Boltzmann equation in r²SCAN+rVV10 run on Rb2Zn10P3I13 [Cm], temperature: 300 finished: orientation-averaged phonon thermal conductivity at 300 K from r²SCAN Boltzmann transport calculations = 0.26 W m-1 K-1, minimum principal component of κph(300 K) from the BTE at the r²SCAN level = 0.23 W m-1 K-1, highest-to-lowest directional ratio of lattice thermal conductivity κl at 300 K obtained by solving the BTE with r2SCAN force constants = 1.22, mean phonon Γ/ω (r2SCAN+vdW, 300 K) = 7.1 %, coherence fraction κC/(κP + κC) at 300 K in vdW-corrected r2SCAN = 57 %
Boltzmann equation in r²SCAN run on KCuO2 (potassium cuprate(III)) [Cmcm, no. 63], temperature: 300 finished: orientation-averaged phonon thermal conductivity at 300 K from r²SCAN Boltzmann transport calculations = 6.24 W m-1 K-1
Boltzmann equation in r²SCAN+rVV10 run on TiWS5 [Pmn21, no. 31], temperature: 300 finished: orientation-averaged phonon thermal conductivity at 300 K from r²SCAN Boltzmann transport calculations = 10.14 W m-1 K-1, minimum principal component of κph(300 K) from the BTE at the r²SCAN level = 0.35 W m-1 K-1, ratio of the largest to the smallest principal lattice thermal conductivity at 300 K in r2SCAN with van der Waals interactions = 44.3, mean phonon Γ/ω (r2SCAN+vdW, 300 K) = 4.1 %, relative coherence contribution to the lattice thermal conductivity at 300 K (BTE, r2SCAN) = 2 %
Boltzmann equation in r²SCAN run on LiMgVO4 [Cmcm, no. 63], temperature: 300 finished: orientation-averaged phonon thermal conductivity at 300 K from r²SCAN Boltzmann transport calculations = 8.37 W m-1 K-1, κ_lat along the lowest-conductivity axis (T = 300 K, r²SCAN) = 8.01 W m-1 K-1, maximum-to-minimum directional phonon thermal conductivity ratio at 300 K from the r²SCAN functional = 1.1, mode-averaged phonon linewidth normalized by frequency at 300 K with the r2SCAN meta-GGA = 3.4 %, relative coherence contribution to the lattice thermal conductivity at 300 K (BTE, r2SCAN) = 6 %
Boltzmann equation in r²SCAN+rVV10 run on K2GaAs2 [Pnma, no. 62], temperature: 300 finished: orientation-averaged phonon thermal conductivity at 300 K from r²SCAN Boltzmann transport calculations = 0.60 W m-1 K-1, mean phonon Γ/ω (r2SCAN+vdW, 300 K) = 2.9 %, coherence fraction κC/(κP + κC) at 300 K in vdW-corrected r2SCAN = 22 %
Boltzmann equation in r²SCAN+rVV10 run on Ba3ReN4I [P21/m, no. 11], temperature: 300 finished: orientation-averaged phonon thermal conductivity at 300 K from r²SCAN Boltzmann transport calculations = 1.21 W m-1 K-1
Boltzmann equation in r²SCAN+rVV10 run on ZrBrCl [P-3m1], temperature: 300 finished: orientation-averaged phonon thermal conductivity at 300 K from r²SCAN Boltzmann transport calculations = 17.44 W m-1 K-1
Boltzmann equation in r²SCAN run on beta-boric oxide [Cmc21, no. 36] finished: orientation-averaged phonon thermal conductivity at 300 K from r²SCAN Boltzmann transport calculations = 110.97 W m-1 K-1; vs lab value: B2O3 (amorphous): thermal conductivity = 0.58 W/(m K) (300 K)
Boltzmann equation in r²SCAN run on ThCu2P2 [P-3m1, no. 164], temperature: 300 finished: orientation-averaged phonon thermal conductivity at 300 K from r²SCAN Boltzmann transport calculations = 8.87 W m-1 K-1
Boltzmann equation in r²SCAN run on Sm2ONCl [P3m1, no. 156], temperature: 300 finished: orientation-averaged phonon thermal conductivity at 300 K from r²SCAN Boltzmann transport calculations = 6.85 W m-1 K-1, κ_lat along the lowest-conductivity axis (T = 300 K, r²SCAN) = 1.97 W m-1 K-1, maximum-to-minimum directional phonon thermal conductivity ratio at 300 K from the r²SCAN functional = 4.7, mode-averaged phonon linewidth normalized by frequency at 300 K with the r2SCAN meta-GGA = 1.4 %, relative coherence contribution to the lattice thermal conductivity at 300 K (BTE, r2SCAN) = 1 %
Boltzmann equation in r²SCAN run on AgIn2S3Br [Imm2, no. 44], temperature: 300 finished: orientation-averaged phonon thermal conductivity at 300 K from r²SCAN Boltzmann transport calculations = 0.97 W m-1 K-1
Boltzmann equation in r²SCAN run on NaBeP [P63/mmc, no. 194], temperature: 300 finished: orientation-averaged phonon thermal conductivity at 300 K from r²SCAN Boltzmann transport calculations = 15.81 W m-1 K-1, κ_lat along the lowest-conductivity axis (T = 300 K, r²SCAN) = 5.32 W m-1 K-1, maximum-to-minimum directional phonon thermal conductivity ratio at 300 K from the r²SCAN functional = 4.0, mode-averaged phonon linewidth normalized by frequency at 300 K with the r2SCAN meta-GGA = 0.9 %, relative coherence contribution to the lattice thermal conductivity at 300 K (BTE, r2SCAN) = 1 %
Boltzmann equation in r²SCAN+rVV10 run on NbS2Cl2 [Cmce], temperature: 300 finished: orientation-averaged phonon thermal conductivity at 300 K from r²SCAN Boltzmann transport calculations = 6.97 W m-1 K-1, minimum principal component of κph(300 K) from the BTE at the r²SCAN level = 1.38 W m-1 K-1, ratio of the largest to the smallest principal lattice thermal conductivity at 300 K in r2SCAN with van der Waals interactions = 8.5, mean phonon Γ/ω (r2SCAN+vdW, 300 K) = 1.0 %, relative coherence contribution to the lattice thermal conductivity at 300 K (BTE, r2SCAN) = 2 %
Boltzmann equation in r²SCAN run on SrZnNBr [Cmcm, no. 63], temperature: 300 finished: orientation-averaged phonon thermal conductivity at 300 K from r²SCAN Boltzmann transport calculations = 6.16 W m-1 K-1
Boltzmann equation in r²SCAN run on CaSc2S4 [Pnma], temperature: 300 finished: orientation-averaged phonon thermal conductivity at 300 K from r²SCAN Boltzmann transport calculations = 4.84 W m-1 K-1, κ_lat along the lowest-conductivity axis (T = 300 K, r²SCAN) = 3.19 W m-1 K-1, maximum-to-minimum directional phonon thermal conductivity ratio at 300 K from the r²SCAN functional = 2.3, mode-averaged phonon linewidth normalized by frequency at 300 K with the r2SCAN meta-GGA = 1.2 %, relative coherence contribution to the lattice thermal conductivity at 300 K (BTE, r2SCAN) = 8 %
Boltzmann equation in r²SCAN run on Na3Y2Co9O18 [C2/m, no. 12], temperature: 300 finished: orientation-averaged phonon thermal conductivity at 300 K from r²SCAN Boltzmann transport calculations = 23.46 W m-1 K-1, κ_lat along the lowest-conductivity axis (T = 300 K, r²SCAN) = 7.91 W m-1 K-1, maximum-to-minimum directional phonon thermal conductivity ratio at 300 K from the r²SCAN functional = 4.2, mode-averaged phonon linewidth normalized by frequency at 300 K with the r2SCAN meta-GGA = 0.6 %, relative coherence contribution to the lattice thermal conductivity at 300 K (BTE, r2SCAN) = 3 %
Boltzmann equation in r²SCAN run on LiAlO2 [I41/amd] finished: orientation-averaged phonon thermal conductivity at 300 K from r²SCAN Boltzmann transport calculations = 20.61 W m-1 K-1; vs lab value: LiAlO2 (P41212): thermal conductivity = 13.5 W/(m K) (300 K, experimental value quoted from Ortiz et al.)
Boltzmann equation in r²SCAN run on PdF4 (palladium tetrafluoride) [Fdd2, no. 43] finished: orientation-averaged phonon thermal conductivity at 300 K from r²SCAN Boltzmann transport calculations = 3.95 W m-1 K-1
Boltzmann equation in r²SCAN run on SnO2 (stannic oxide) [I4/m, no. 87], temperature: 300 finished: orientation-averaged phonon thermal conductivity at 300 K from r²SCAN Boltzmann transport calculations = 24.93 W m-1 K-1; vs lab value: SnO2 (P42/mnm): thermal conductivity = 0.302 W/(cm K), or 30.2 W/(m K) (ceramic, 310.5 K, 98 wt% SnO2, bulk density 6.56 g/cm3)
Boltzmann equation in r²SCAN run on layered LiRhO2 [R-3m, no. 166], temperature: 300, grain: 20 finished: orientation-averaged phonon thermal conductivity at 300 K from r²SCAN Boltzmann transport calculations = 6.36 W m-1 K-1, minimum principal component of κph(300 K) from the BTE at the r²SCAN level = 2.77 W m-1 K-1, highest-to-lowest directional ratio of lattice thermal conductivity κl at 300 K obtained by solving the BTE with r2SCAN force constants = 2.94, average phonon linewidth-to-frequency ratio at 300 K from the Boltzmann transport equation with r2SCAN = 6.2 %, relative coherence contribution to the lattice thermal conductivity at 300 K (BTE, r2SCAN) = 5 %, r2SCAN lattice thermal conductivity at 300 K for a grain size of 20 nm = 4.3 W m-1 K-1
Boltzmann equation in r²SCAN run on MgWN2 [P63/mmc, no. 194], temperature: 300 finished: orientation-averaged phonon thermal conductivity at 300 K from r²SCAN Boltzmann transport calculations = 78.07 W m-1 K-1, relative coherence contribution to the lattice thermal conductivity at 300 K (BTE, r2SCAN) = 0.0 %
Boltzmann equation in r²SCAN run on BeRh2O4 [Fd-3m, no. 227], temperature: 300, grain: 20 finished: orientation-averaged phonon thermal conductivity at 300 K from r²SCAN Boltzmann transport calculations = 33.97 W m-1 K-1, minimum principal component of κph(300 K) from the BTE at the r²SCAN level = 33.97 W m-1 K-1, highest-to-lowest directional ratio of lattice thermal conductivity κl at 300 K obtained by solving the BTE with r2SCAN force constants = 1.00, average phonon linewidth-to-frequency ratio at 300 K from the Boltzmann transport equation with r2SCAN = 0.6 %, relative coherence contribution to the lattice thermal conductivity at 300 K (BTE, r2SCAN) = 2 %, r2SCAN lattice thermal conductivity at 300 K for a grain size of 20 nm = 9.2 W m-1 K-1
Boltzmann equation in r²SCAN run on Cs3CuGe4 [Pmmn, no. 59], temperature: 300 finished: orientation-averaged phonon thermal conductivity at 300 K from r²SCAN Boltzmann transport calculations = 0.53 W m-1 K-1
Boltzmann equation in r²SCAN run on Pr2O2Te (praseodymium oxytelluride) [I4/mmm, no. 139], temperature: 300 finished: orientation-averaged phonon thermal conductivity at 300 K from r²SCAN Boltzmann transport calculations = 7.36 W m-1 K-1, κ_lat along the lowest-conductivity axis (T = 300 K, r²SCAN) = 3.34 W m-1 K-1, maximum-to-minimum directional phonon thermal conductivity ratio at 300 K from the r²SCAN functional = 2.8, mode-averaged phonon linewidth normalized by frequency at 300 K with the r2SCAN meta-GGA = 1.3 %, relative coherence contribution to the lattice thermal conductivity at 300 K (BTE, r2SCAN) = 1 %
Boltzmann equation in r²SCAN run on BaGa2O4 (barium gallate) [Ama2, no. 40], temperature: 300 finished: orientation-averaged phonon thermal conductivity at 300 K from r²SCAN Boltzmann transport calculations = 1.21 W m-1 K-1
Boltzmann equation in r²SCAN run on Tb4N2Se3 [C2/m], temperature: 300 finished: orientation-averaged phonon thermal conductivity at 300 K from r²SCAN Boltzmann transport calculations = 4.88 W m-1 K-1, κ_lat along the lowest-conductivity axis (T = 300 K, r²SCAN) = 3.39 W m-1 K-1, maximum-to-minimum directional phonon thermal conductivity ratio at 300 K from the r²SCAN functional = 2.0, mode-averaged phonon linewidth normalized by frequency at 300 K with the r2SCAN meta-GGA = 0.9 %, relative coherence contribution to the lattice thermal conductivity at 300 K (BTE, r2SCAN) = 2 %
Boltzmann equation in r²SCAN run on Nb3SbS6 [Cm, no. 8], temperature: 300 finished: orientation-averaged phonon thermal conductivity at 300 K from r²SCAN Boltzmann transport calculations = 7.46 W m-1 K-1, relative coherence contribution to the lattice thermal conductivity at 300 K (BTE, r2SCAN) = 2 %
Boltzmann equation in r²SCAN+rVV10 run on LuOCl (lutetium oxychloride) [R-3m, no. 166], temperature: 300 finished: orientation-averaged phonon thermal conductivity at 300 K from r²SCAN Boltzmann transport calculations = 12.49 W m-1 K-1, mean phonon Γ/ω (r2SCAN+vdW, 300 K) = 1.1 %, relative coherence contribution to the lattice thermal conductivity at 300 K (BTE, r2SCAN) = 1 %
Boltzmann equation in r²SCAN run on BePdF4 [I-4, no. 82], temperature: 300 finished: orientation-averaged phonon thermal conductivity at 300 K from r²SCAN Boltzmann transport calculations = 8.13 W m-1 K-1
Boltzmann equation in r²SCAN+rVV10 run on YInTe3 [P3m1, no. 156], temperature: 300 finished: orientation-averaged phonon thermal conductivity at 300 K from r²SCAN Boltzmann transport calculations = 3.36 W m-1 K-1, minimum principal component of κph(300 K) from the BTE at the r²SCAN level = 1.06 W m-1 K-1, relative coherence contribution to the lattice thermal conductivity at 300 K (BTE, r2SCAN) = 1 %
Boltzmann equation in r²SCAN run on CeThN2Te [P4/nmm, no. 129], temperature: 300 finished: orientation-averaged phonon thermal conductivity at 300 K from r²SCAN Boltzmann transport calculations = 8.41 W m-1 K-1
Boltzmann equation in r²SCAN run on TiGeO4 [Cmmm, no. 65], temperature: 300, grain: 20 finished: orientation-averaged phonon thermal conductivity at 300 K from r²SCAN Boltzmann transport calculations = 19.43 W m-1 K-1, minimum principal component of κph(300 K) from the BTE at the r²SCAN level = 12.87 W m-1 K-1, highest-to-lowest directional ratio of lattice thermal conductivity κl at 300 K obtained by solving the BTE with r2SCAN force constants = 2.28, average phonon linewidth-to-frequency ratio at 300 K from the Boltzmann transport equation with r2SCAN = 2.3 %, relative coherence contribution to the lattice thermal conductivity at 300 K (BTE, r2SCAN) = 2 %, r2SCAN lattice thermal conductivity at 300 K for a grain size of 20 nm = 8.6 W m-1 K-1